First-principles data

Mg2C (Fm-3m), (111) surface, 9.4 Å film / HSE12s / calculated minimum direct band gap: 1.176 eV
tetragonal Zn4Cd3InGa4 intermetallic (No. 107) / HSE06 / DOS near EF (about ±0.4 eV): 0.294 states/eV per atom
cubic MoAl intermetallic (No. 227), (001) surface plane, d_slab = 4.6 Å / PET-MAD-S 1.6 (machine-learned potential) / γ_surf: 2.57 J/m2
tetragonal C4Hf5N (No. 87) / optB88-vdW / DOS near EF (about ±0.2 eV): 0.146 states/eV per atom
LaSe2 (P21/c), (001) surface, 4.2 Å film / HSE06 / calculated minimum direct band gap: 3.107 eV
orthorhombic WCoRh7 intermetallic (No. 42) / r²SCAN / ρ: 13.01 g cm⁻³ / mean distance to the closest neighbouring atom: 2.637 Å / cell parameter a: 3.801 Å / lattice parameter b: 11.36 Å / cell parameter along the c axis: 11.39 Å / mean nearest-neighbour (NN) distance of rhodium for a coordination number of 12: 2.689 Å
cubic spinel GeO4Zn2 / PBEsol / volume per atom: 10.4 A^3/atom [expt.: GeO4Zn2 (R-3): volume = 13.41 Å³/atom (diffraction)]
orthorhombic lead zirconium fluoride (PbZrF6) (No. 67), (110) surface plane, d_slab = 9.3 Å / HSE06 / calculated minimum direct band gap: 6.801 eV